Calculated properties

When h-BN [P63/mmc] is calculated with GW (G0W0 from LDA), the theoretical direct gap Eg,dir is 4.984 eV. Measurements on BN (hexagonal (layered), P63/mmc) find a smallest direct gap of 6.42 eV (film, 300 K, photocurrent excitation spectroscopy).
We ran PBE0@PBE on Ga3Al5As8 [P3m1, #156] (+2.4% biaxial strain in the (11-20) plane) and found that its theoretical direct gap Eg,dir is 2.001 eV.
When Si2N2O [Cmc21] (-1.5% biaxial strain in the (010) plane) is calculated with PBE0@PBE, the theoretical direct gap Eg,dir is 7.529 eV.
When Sr2TiZrO6 [P4/mmm, #123] is calculated with r²SCANh, the theoretical direct gap Eg,dir is 3.692 eV.
When a sheet of WTe2 is calculated with PBEsol, the theoretical direct gap Eg,dir is 1.220 eV.
We ran TASK on ZrNiSn half-Heusler (+1% biaxial strain in the (001) plane) and found that its theoretical direct gap Eg,dir is 1.351 eV. Measurements on unstrained ZrNiSn (half-Heusler, F-43m) find a smallest direct gap of 1.0 eV (single crystal, optical reflectivity with Kramers-Kronig analysis).
We ran PBE+D2 on In2ClI [Amm2, #38] (+1.5% uniaxial strain along [010]) and found that its theoretical direct gap Eg,dir is 1.214 eV.
We ran HSEsol on Zr2S3Se [P3m1, #156] and found that its theoretical direct gap Eg,dir is 1.773 eV.
We ran HSE06@PBE on MgCd3S2Se2 [P3m1] and found that its theoretical direct gap Eg,dir is 1.905 eV.
We ran GW (G0W0 from PBE) on Al2AsSb [P3m1] (-3% biaxial strain in the (0001) plane, other dimensions held) and found that its theoretical direct gap Eg,dir is 1.134 eV.
When Hf3GeO8 [P4/mmm] is calculated with HSE06@PBE (remark: doubtful: the step to a band edge, which was taken from another method's bands, may not hold here), the theoretical direct gap Eg,dir is 1.327 eV.
When K2Li2AsBr [R3m] (at 0.5 GPa) is calculated with r2SCAN, the theoretical direct gap Eg,dir is 0.684 eV.
We ran r²SCAN+rVV10 on MgZn5Se3Te3 [P3m1] (on the lattice of CdZn5Se3Te3) and found that its theoretical direct gap Eg,dir is 1.140 eV.
When In2Ga3AlN6 [Pm, #6] (-1.5% biaxial strain in the (001) plane) is calculated with PBE, the theoretical direct gap Eg,dir is 0.581 eV.
When Ca5Ga2As6 [Pbam, #55] is calculated with PBE0, the theoretical direct gap Eg,dir is 1.477 eV.
When a sheet of SnPbBi4Te8 is calculated with PBEsol+D3(BJ) (remark: doubtful: the gap is so narrow that the bands may be crossed or inverted), the theoretical direct gap Eg,dir is 0.228 eV.
When Li4NH [I4_1/a, #88] (+2% biaxial strain in the (100) plane) is calculated with PBE0@PBE, the theoretical direct gap Eg,dir is 3.995 eV.
We ran HSE06@PBE on In2PI [R3m, #160] and found that its theoretical direct gap Eg,dir is 1.527 eV.
We ran HSE06@PBE on Ga2AlAs2Sb [Imm2] and found that its theoretical direct gap Eg,dir is 1.102 eV.
When PbAl2HfO6 [Imm2, #44] (-2% biaxial strain in the (010) plane) is calculated with HSE06@PBE, the theoretical direct gap Eg,dir is 4.771 eV.
We ran PBE+D3 on NaI [Fm-3m] and found that its theoretical direct gap Eg,dir is 3.737 eV. As measured, it has a band gap of 5.9 eV (rock salt, mostly low-temperature values).
When TiO2 [P6_422, #181] (-2% biaxial strain in the (0001) plane) is calculated with GFN1-xTB (tight binding), the theoretical direct gap Eg,dir is 3.210 eV. When unstrained TiO2 (anatase, I41/amd) is measured, the smallest direct gap is 3.5 eV.
We ran HSE06 on GaScBN3 [Amm2, #38] (on the lattice of GaAlBN3) and found that its theoretical direct gap Eg,dir is 2.308 eV.
We ran PBEsol on a sheet of Hf2ZrS4Se2 (+1.6% uniaxial strain along a shortest lattice vector) and found that its theoretical direct gap Eg,dir is 1.034 eV.